First-principles data

the chalcopyrite copper indium ditelluride(110) surface (6.5 Å thick layer) was studied in DFT-PBEsol, where its mean nearest-neighbour (NN) spacing equals 2.569 Å, its geometric slab thickness excluding atomic radii equals 4.740 Å and its smallest interatomic separation equals 2.493 Å.
Within DFT-PBEsol, the (110) surface of BaCaSi4 (C2221) (19.5 Å film) is found to have a DOS near EF (about ±0.2 eV) of 0.275 states/eV per atom.
Al12Sb3PAs8 (Cm) was studied in HSE03 (remark: doubtful: it includes the strain energy of another functional's geometry), where its mixing enthalpy with respect to Imm2 Al₃PAs₂ and Imm2 Al₃SbAs₂ equals 6.466 meV per atom.
Within DFT-PBE, a neutral tellurium vacancy defect (Vac_{Te}) in rhombohedral ordered HgSe₀.₅Te₀.₅ (R3m) (supercell size: 28 atoms, reference: pure elements) (remark: doubtful: it includes the strain energy of another functional's geometry) is found to have a formation energy of 0.46 eV.
Measurements on TaSi2 (P6422) find a volume of 14.47 Å³/atom (diffraction). orthorhombic tantalum disilicide (Fddd) was studied in PET-OMAD-S (machine-learned potential), where its volume per atom equals 14.3 A^3/atom.
Within DFT-PBEsol, a neutral Si vacancy in diamond cubic Si (Fd-3m) (54-atom cell) is found to have an average nearest-neighbor outward relaxation at the defect site of -0.174 Å and a maximum host-atom displacement of 0.174 Å.
A neutral nitrogen vacancy defect (Vac_{N}) in tetragonal C₂NTaZr₂ (I4/mmm) (supercell size: 30 atoms, reference: pure elements) was studied in DFT (r2SCAN), where its formation energy equals 2.43 eV.
Within DFT (LDA), neutral interstitial silicon (Siᵢ) in tetragonal silicon dioxide (I4/mcm) (24-atom cell, Si-rich growth conditions) (remark: doubtful: it includes the strain energy of another functional's geometry) is found to have a formation energy of 3.42 eV.
In2Ga2P2SbAs (Pm) was studied in DFT (LDA), where its mixing enthalpy with respect to Pmc21 InGaPSb and Pmc21 InGaPAs equals 11.04 meV per atom.
Within Stillinger-Weber (force field), the rhombohedral CdSSeZn(11-20) surface (R3m) (8.1 Å thick layer) is found to have a surface formation energy of 0.93 J/m2.
trigonal Ge₃Si₂Sn (P3m1) was studied in GFN1-xTB (tight binding), where its stiffness matrix element C44 equals 26.58 GPa.
As measured, NbN (phase not stated) has a work function of 3.92 eV. the WC-type niobium mononitride(11-20) surface (5.9 Å thick layer) was studied in DFT (r2SCAN), where its workfunction equals 4.09 eV.
PtCuTeS (I-4m2) was studied in DFT (r2SCAN), where its volume per atom equals 18.3 A^3/atom.
3R-copper indium oxide was studied in DFT-PBE, where its formation energy from the elements equals -1.11 eV/atom.
Within PBE0@PBE, tetragonal Cs₂Na₂STe (P4mm) is found to have a theoretical largest energy gap near the Fermi level of 3.518 eV and a theoretical energy of the lowest unoccupied state relative to the highest occupied state of 3.518 eV.
A neutral hafnium vacancy defect (Vac_{Hf}) (site 1 of 2) in orthorhombic ordered Hf₀.₇₅Zr₀.₂₅C (Pmmm) (supercell size: 32 atoms, reference: pure elements) was studied in DFT-PBEsol (remark: doubtful: it includes the strain energy of another functional's geometry), where its formation energy equals 9.54 eV.
A germanium atom occupying a vanadium lattice site (Ge_{V}) in zircon gadolinium orthovanadate (16.7% Ge-doped) was studied in DFT-PBE, where its net spin magnetization integrated over the cell equals 41 μ_B and its largest on-site spin moment equals 6.780 μ_B.
A two-dimensional crystal of rhombohedral BiSSbTe₂ (R3m) (3 ML) was studied in PET-OMat-S+D3(BJ) (machine-learned potential), where its cleavage energy Ecl equals 0.42 J/m2.
Within DFT-PBEsol, the tetragonal Ba₂MnSb₄Ti(100) surface (I-4m2) (11.1 Å thick layer) (remark: doubtful) is found to have a theoretical VBM–CBM gap of 0.00 eV.
A two-dimensional crystal of 1T-SSeSn (thickness 1 layer) was studied in PBE+D3(BJ), where its cleavage energy Ecl equals 0.35 J/m2.
Within PBEsol+D3, the copper(111) surface (10.5 Å thick layer) is found to have a DOS near EF (about ±0.2 eV) of 0.291 states/eV per atom.
the orthorhombic GaNb₂Rh(110) surface (Pmmm) (11.6 Å thick layer) was studied in WC (remark: doubtful: it includes the strain energy of another functional's geometry), where its surface formation energy equals 1.98 J/m2.
A neutral selenium vacancy defect (Vac_{Se}) (site 1 of 4) in trigonal Hf₃S₄Se₄Ti (P3m1) (supercell size: 48 atoms, reference: pure elements) was studied in DFT-PBE (remark: doubtful: it includes the strain energy of another functional's geometry), where its formation energy equals 3.32 eV.
Within DFT-PBE, a neutral Co vacancy in Ti2IrCo (P4/mmm) (32-atom cell, from the pure elements) is found to have a formation energy of 1.31 eV.